Calculated properties

PBE0@PBE predicts that ordered AlP0.4As0.6 (Cm) has a calculated smallest direct gap of 3.180 eV.
HSE06 predicts that BInNP (P3m1) (-2.4% (0001) biaxial strain, out-of-plane dimension fixed) has a calculated smallest direct gap of 0.686 eV.
GW (G0W0 from PBE) predicts that ordered In0.5Al0.5N (P-6m2) has a calculated smallest direct gap of 2.181 eV. Experimentally, In0.5Al0.5N (alloy, wurtzite, P63mc) has an optical gap of 2.56 eV (film, sputtered on sapphire, degenerate n-type 10^20-10^21 cm-3, Burstein-Moss shifted).
HSE06@PBE gives HfSi2O6 (C222) a calculated smallest direct gap of 6.903 eV.
PBE gives ordered Hf0.5Zr0.5O2 (P-4m2) ([001] axis strained uniaxially by +0.8%) a calculated smallest direct gap of 4.399 eV.
PBE0@PBE predicts that ordered Ge1.5Si1.5N4 (Imm2) ([100] axis strained uniaxially by +1.5%) has a calculated smallest direct gap of 3.886 eV.
GW (G0W0 from PBE) predicts that monoclinic HfO2 (at 9 gigapascals) has a calculated smallest direct gap of 6.188 eV. As measured, HfO2 (monoclinic, P21/c) at ambient pressure has a smallest direct gap of 5.61 eV (powder, 300 K, diffuse reflectance).
PBE+D3(BJ) gives ordered MoS0.75SeTe0.25 (Pm) ([010] axis strained uniaxially by +1%) a calculated smallest direct gap of 1.127 eV.